DFT results

Calculations on InGaPAs in Pmm2 (-1.2% uniaxial strain along [010]) with PBE yield an average volume per atom of 24.9 A^3/atom. With GFN1-xTB (tight binding), we obtain for In₆P₃As₂Sb in P4̄m2 (-3.6% uniaxial strain along [110]) an average volume per atom of 28.0 A^3/atom. Calculations on RuO₂ in P4₂/mnm with RPBE yield an average volume per atom of 10.9 A^3/atom. Measurements on it find a volume of 10.46 Å³/atom (diffraction). With MACE-MPA-0 (machine-learned potential), we obtain for MnCrTi₂ in Fm3̄m an average volume per atom of 13.4 A^3/atom.